First-principles data

Measurements on bulk GaSb (zincblende, F-43m) find a band gap of 0.81 eV (4 K). When a GaSb(1 1 0) slab (slab thickness = 13.0 Å) is calculated with HSE06@PBE, the computed energy band gap is 0.94 eV.
In the lab, ScB2 (P6/mmm) shows a band gap of 0 eV (a metal, no gap). When AlB2-type ScB2 in #191 is calculated with SCAN, the computed energy band gap is 0.00 eV.
When a neutral Ni-on-Mn antisite defect in Li2MnNiO4 in #119 (32 atoms per supercell, pure elements as reference) is calculated with DFT (PBEsol) (remark: doubtful: it includes the strain energy of another functional's geometry), the defect formation enthalpy ΔH_f is 2.59 eV.
We ran DFT-LDA on Br replacing Se in 2H-WSSe (1-in-8 replacement) (remark: doubtful: it includes the strain energy of another functional's geometry) and found that its substitutional energy is 1.10 eV.
When the (11-20) surface of Pb4SnSe5 in R-3m (8.6 Å film) is calculated with r2SCAN meta-GGA, the electron affinity (EA) is 3.57 eV.
We ran SCAN on Sb replacing Sn (site 2 of 2) in PbSn4Te5 in #139 (12.5% Sb doping) (remark: doubtful) and found that its cell spin magnetic moment is 0.258 μB and its maximum site-projected spin moment is 0.057 μB.
When an Au2Cu5(1 0 0) slab in #12 (slab thickness = 4.4 Å) is calculated with DFT (PBE) (remark: doubtful: it includes the strain energy of another functional's geometry), the γ_surf is 1.45 J/m2.
We ran DFT (PBEsol) on a B2 ZrRu(1 1 0) slab (slab thickness = 18.3 Å) and found that its work function is 4.24 eV.
When a neutral P vacancy (site 1 of 6) in β-RuP4 in P-1 (30-atom cell) is calculated with DFT (PBEsol), the average outward breathing displacement of the defect's nearest neighbours is -0.018 Å and the largest atomic shift in the host crystal is 0.193 Å.
When a hexagonal WSi2(0001) slab (slab thickness = 8.9 Å) is calculated with PW91 (remark: doubtful: it includes the strain energy of another functional's geometry), the γ_surf is 1.87 J/m2.
When AlN (F-43m) is measured, the smallest direct gap is 5.93 eV (film, spectroscopic ellipsometry). We ran rSCAN on an AlN(0 0 1) slab in #225 (slab thickness = 10.1 Å) and found that its computed min. direct gap is 3.828 eV.
We ran DFT-LDA on a sheet of ReSSe in R3m (1 layer) and found that its density of states N(E) averaged over approximately E_F ± 0.2 eV is 0.566 states/eV per atom.
We ran DFT (PBEsol) on InAlO3 in #8 and found that its CBM effective mass is 0.26 m_0.
When CuGaPCl in R3m is calculated with RPBE (remark: doubtful: it includes the strain energy of another functional's geometry), the heat of formation is -0.39 eV per atom.
We ran r2SCAN meta-GGA on Pb substituting for Hg (8-fold site) in Li4MgHg2Ge in R3m (1 in 8) and found that its density of states N(E) averaged over approximately E_F ± 0.4 eV is 0.209 states/eV per atom.
When Ta8Si7C in #225 is calculated with PET-OMat-S (machine-learned potential), the bulk elastic modulus is 167 GPa.